Computed values

DFT (PBEsol) gives Ba3In2O6 in I4/mmm (-0.8% biaxial strain in the (100) plane) (remark: doubtful) a c of 21.45 angstrom and a smallest first-neighbour distance of barium of 2.548 angstrom. Experimentally, unstrained Ba3In2O6 (I4/mmm) has a = 4.192, c = 21.689 Å (diffraction).
DFT (PBEsol) gives In$_{3}$GaSb$_{4}$ in Pmm2, No. 25 an average volume per atom of 33.1 Å3/atom.
DFT (PBEsol) predicts that Ba$_{3}$ZrTi$_{2}$Se$_{9}$ in P4mm, No. 99 (+1.2% (100) biaxial strain) has an average volume per atom of 26.3 Å3/atom.
DFT (PBEsol) gives KScO$_{2}$ in R-3m, No. 166 an average volume per atom of 13.5 Å3/atom.
DFT (PBE) predicts that Al6P4AsSb in Cm has a ⟨d⟩ from the Al site to its 4 NNs of 2.454 angstrom.
DFT (PBE) gives TiNiCuAl in P4mm, No. 99 a Drude plasma energy ħω_p along the c axis of 4.327 eV, a direction-averaged ρλ of 8.453 10⁻¹⁶ Ω m², a bulk resistivity × MFP, basal plane of 7.141 10⁻¹⁶ Ω m² and a ρλ along the c-axis of 13.36 10⁻¹⁶ Ω m².
PBE+D3(BJ) gives barium diiodide (BaI$_{2}$) in P-3m1, No. 164 an energy difference ΔE with respect to the Pnma phase of 92.43 meV atom⁻¹.
optB88-vdW predicts that hafnium(IV) chloride (HfCl$_{4}$) in P2/c, No. 13 (remark: doubtful) has a directionally averaged hole effective mass (harmonic mean) of 1.653 m_0.
SevenNet-0+D3(BJ) (machine-learned potential) gives Zr$_{2}$O$_{3}$Se in Pmm2, No. 25 a lowest zone-center optical phonon frequency (negative if imaginary) of 53.90 cm⁻¹.
rigid-ion Morse (force field) predicts that CaZnO$_{2}$ in P3m1, No. 156 (+1% (0001) biaxial strain) has an average volume per atom of 11.4 Å3/atom.
PBEsol+D3 predicts that Al$_{2}$TeO$_{6}$ in P-42$_{1}$m, No. 113 (remark: doubtful: it includes the strain energy of another functional's geometry) has an energy relative to the P42/mnm ordering of 199.7 meV atom⁻¹.
SCAN gives defect chalcopyrite zinc gallium telluride in I-4, No. 82 a directionally averaged hole effective mass (harmonic mean) of 0.211 m_0.
MACE-MPA-0 (machine-learned potential) predicts that Ti$_{3}$Nb$_{2}$N$_{5}$ in R-3m, No. 166 (sheared by +2.4% between the [11-20] and [0001] axes) has a strain energy of 3.559 meV atom⁻¹ and a τ of 4.729 GPa.
LAK gives La$_{6}$CdInC$_{2}$ in P4/mmm, No. 123 a mean density of states in a window of roughly ±0.2 eV centred on E$_{F}$ of 0.806 states/eV per atom.
DFT (PBE) predicts that a two-dimensional crystal of vanadium(IV) telluride (VTe$_{2}$) (remark: doubtful) has a mean density of states in a window of roughly ±0.2 eV centred on E$_{F}$ of 0.646 states/eV per atom and a highest spin moment of any atom of 0.625 Bohr magnetons.
DFT (PBEsol) gives KBaFe4As4 in C2/m (+2.25% biaxial strain in the (100) plane, other dimensions held) a nearest-neighbor distance averaged over all atoms of 2.530 angstrom, a smallest first-neighbour distance of arsenic of 2.305 angstrom and a distance from arsenic to the furthest atom in its first coordination sphere of 2.351 angstrom.
HSE06@PBE predicts that In$_{2}$GaAlN$_{4}$ in Pm, No. 6 has a theoretical band gap of 1.59 eV.
revTPSS gives SnSi4 in C2/m (on the lattice of GeSi4) a mean density of states in a window of roughly ±0.2 eV centred on E$_{F}$ of 0.102 states/eV per atom.
DFT (PBEsol) gives Mn$_{5}$Si$_{3}$ in P6$_{3}$/mcm, No. 193 (at the lattice parameters of Nb$_{5}$Si$_{3}$) a nearest-neighbor distance averaged over all atoms of 2.554 angstrom and a mean distance between the Mn site and its first-shell neighbors of 2.952 angstrom.
DFT (PBE) gives MnTe in Fm-3m (+0.5% biaxial strain in the (111) plane) (remark: not the ground state) a magnetic moment per atom of 2.13 μB/atom.
PET-OMAD-S (machine-learned potential) predicts that Ca$_{4}$BiAs in I4mm, No. 107 (pressure: 1 GPa) has a lowest zone-center optical phonon frequency (negative if imaginary) of 70.55 cm⁻¹.
DFT (r2SCAN) predicts that SrB$_{2}$CrO$_{6}$ in P-1, No. 2 has a magnetic moment per atom of 0.20 μB/atom.
SevenNet-l3i5 (machine-learned potential) gives lead titanium oxide (PbTiO$_{3}$) in Pm-3m, No. 221 (pressure: 5 GPa) a K$_{0}$ of 194 GPa. As measured, PbTiO3 (tetragonal perovskite, P4mm) at ambient pressure has a bulk modulus of 82.4 GPa (powder, 298 K, Birch-Murnaghan fit, K0' fixed at 4, diamond-anvil X-ray diffraction).
MACE-MPA-0 (machine-learned potential) gives Cu2GaAlSe4 in I-4 (-0.5% uniaxial strain along [001]) a strain energy of 0.076 meV atom⁻¹ and a uniaxial tensile stress (negative in compression) of -0.213 GPa.